Simulation summary

Compound  Symmetry  Case  observed  Functional  Remark  Result
LuKS2  R-3m, No. 166  under biaxial strain of +3% in the (10-10) plane  unstrained LuKS2 (R-3m): volume = 24.61 Å³/atom (301 K, diffraction)  r2SCAN+rVV10  -  mean atomic volume 25.4 Å3/atom
MgMnGe  P4/nmm  -1.5% uniaxial strain along [001]  unstrained MgMnGe (P4/nmm): a = 3.949 Å (powder, neutron diffraction at low temperature)  DFT (PBE)  -  unit cell dimension a 3.897 Å; unit-cell edge length c 6.414 Å; D_calc 5.179 g/cm3; mean nearest-neighbor separation 2.574 Å; minimum first-shell distance around Mn 2.483 Å; longest center-to-vertex distance in the Mn coordination polyhedron 2.877 Å
Ag5PS4Cl2  Amm2  +2% uniaxial strain along [001]  unstrained Ag5PS4Cl2 (Amm2): volume = 21.53 Å³/atom (diffraction)  DFT (PBEsol)  -  mean atomic volume 20.6 Å3/atom
InGaAsSb  Pmm2  +1.5% biaxial strain in the (010) plane  -  DFT-LDA  -  E_strained − E_unstrained 4.391 meV per atom; average in-plane stress (σxx + σyy)/2 (tensile > 0) 1.631 GPa
Zr2S3Se  P-3m1, No. 164  -  -  optB88-vdW  doubtful  electronic density of states near the Fermi level (within about 0.4 eV) 0.246 states/eV per atom
AlBNAs  P-6m2, No. 187  -  -  PBE+D3  -  theoretical direct band gap 0.853 eV
rock-salt TaC  Fm-3m  -  -  DFT-LDA  -  electronic density of states near the Fermi level (within about 0.2 eV) 0.305 states/eV per atom; mean Fermi speed 9.841 10⁵ m/s
C14 Laves phase TiFe2  P63/mmc  -0.8% biaxial strain in the (0001) plane  -  DFT-LDA  -  theoretical VBM–CBM gap 0.00 eV
Ag2Na3F5  Immm, No. 71  uniaxial strain ∥ [001]: -2%  -  PET-MAD-S 1.6 (machine-learned potential)  -  E_strained − E_unstrained 0.737 meV per atom; uniaxial normal stress (compression negative) -0.887 GPa
AuIn5S8  F-43m  on the lattice of AgIn5S8  -  DFT (PBEsol)  doubtful  electronic density of states near the Fermi level (within about 0.4 eV) 0.054 states/eV per atom
MgPbO2  -  sheet, +1.5% biaxial strain in its plane  -  DFT (PBEsol)  -  E_strained − E_unstrained 4.389 meV per atom; avg. in-plane σ2D (tension > 0) 1.288 N/m
BiOBr  Pnma, No. 62  -  BiOBr (matlockite, P4/nmm): band gap = 2.7 eV (approximate value)  HSEsol  -  theoretical VBM–CBM gap 3.57 eV
WNbAs2P2  Cm, No. 8  uniaxial strain ∥ [001]: +1.5%  -  PET-OMat-S (machine-learned potential)  -  mean atomic volume 17.0 Å3/atom
Si3Ge2Sn  P3m1, No. 156  under biaxial strain of -1.2% in the (10-10) plane  -  DFT (PBE)  -  mean atomic volume 23.9 Å3/atom
TiSiC2  Ima2, No. 46  -  -  PET-OMAD-S (machine-learned potential)  -  mean atomic volume 11.6 Å3/atom
CrMo3N4  P-6m2, No. 187  under biaxial strain of -0.8% in the (0001) plane  -  r2SCAN+SOC  -  mean atomic volume 9.4 Å3/atom
InYN2  R-3m, No. 166  -  -  PET-OMAD-S+D3(BJ) (machine-learned potential)  -  GH 93.79 GPa; VRH Young's modulus 238.0 GPa; single-crystal elastic constant C11 329.0 GPa; single-crystal elastic constant C12 114.6 GPa; single-crystal elastic constant C13 94.59 GPa; single-crystal elastic constant C33 285.7 GPa
Ba2LiNaAs2  P-62m, No. 189  under biaxial strain of -3% in the (10-10) plane  -  CHGNet 0.3.0 (machine-learned potential)  -  mean atomic volume 28.7 Å3/atom
Y2ScGaN4  R-3m  -  -  DFT (PBE)  -  formation energy -1.24 eV/atom
V2N  I4_1/amd, No. 141  -  -  PBE+rVV10L  -  electronic density of states near the Fermi level (within about 0.2 eV) 0.881 states/eV per atom
Al2FeRu  P4/mmm, No. 123  pressurized to 2 GPa  -  SevenNet-0 (machine-learned potential)  -  mean atomic volume 12.7 Å3/atom
CaCoO2  P4/mmm  -2% uniaxial strain along [100]  -  PW91  -  electronic density of states near the Fermi level (within about 0.2 eV) 0.748 states/eV per atom; mean Fermi speed 2.708 10⁵ m/s; spin polarization ratio near the Fermi energy -71.92 %; largest local spin magnetic moment μ_spin 1.567 μB
BiAgO2  Pmc2_1, No. 26  -  -  DFT (PBE)  -  mean atomic volume 16.8 Å3/atom
wurtzite ZnO  P6_3mc, No. 186  -  highest zone-centre phonon = 551.7 cm⁻¹ (single crystal, 10 K, inelastic neutron scattering)  PBEsol+U  without LO-TO splitting  highest-frequency Γ mode without LO–TO splitting 546 cm-1
CrCaCl5  C2/c, No. 15  same cell size and shape as CaTiCl5  -  DFT (PBE)  -  theoretical VBM–CBM gap 0.54 eV
BaNa2NCl  P4/mmm, No. 123  -  -  DFT (r2SCAN)  -  formation energy -0.87 eV/atom
Tl  P6_3/mmc, No. 194  pressurized to 1.5 GPa  -  DFT-LDA  -  electronic density of states near the Fermi level (within about 0.2 eV) 0.433 states/eV per atom; mean Fermi speed 11.10 10⁵ m/s; directionally averaged bare plasma frequency 7.572 eV; unscreened plasma energy in the basal plane 7.042 eV; unscreened plasma frequency along c 8.534 eV; product of resistivity and electron mean free path, averaged over directions 11.12 10⁻¹⁶ Ω m²
MoWN2  Imm2, No. 44  uniaxial strain ∥ [100]: -1%  -  DFT (r2SCAN)  -  longest center-to-vertex distance in the Mo coordination polyhedron 2.205 Å; average transverse strain 0.229 %
CuBaF4  Cmc2_1, No. 36  uniaxial strain ∥ [100]: -2%  CuBaF4 (Cmc21): a = 4.476, b = 13.972, c = 5.551 Å (on the paper's own axes)  DFT (PBEsol)  -  unit cell dimension a 4.260 Å; cell parameter along the b axis 14.05 Å; unit-cell edge length c 5.637 Å; D_calc 5.450 g/cm3; mean nearest-neighbor separation 2.084 Å; minimum first-shell distance around Cu 1.932 Å
SnHgAu2  P-6m2, No. 187  -  -  MACE-MPA-0 (machine-learned potential)  -  formation energy -0.08 eV/atom
TiSrO3  R3m, No. 160  -  TiSrO3 (cubic perovskite, Pm-3m): refractive index = 2.38 (at 633 nm, 298 K); TiSrO3 (perovskite, Pm-3m): electronic permittivity = 5.2; TiSrO3 (phase not stated): size of the birefringence = 0.0024 (single crystal, fully 18O-substituted, approximate low-temperature maximum, under 1.40 kV/cm along [110], rotating analyzer)  DFT (PBEsol)  -  lowest optical phonon frequency at Γ (imaginary shown as negative) 70.16 cm-1; direction-averaged optical dielectric constant 6.228; mean long-wavelength refractive index 2.496; Δn (ne − no) -0.020
wurtzite CdTe  -  under biaxial strain of +1.6% in the (0001) plane  unstrained CdTe (F-43m): highest zone-centre phonon = 141 cm⁻¹ (Raman scattering)  WC  without LO-TO splitting  highest-frequency Γ mode without LO–TO splitting 148 cm-1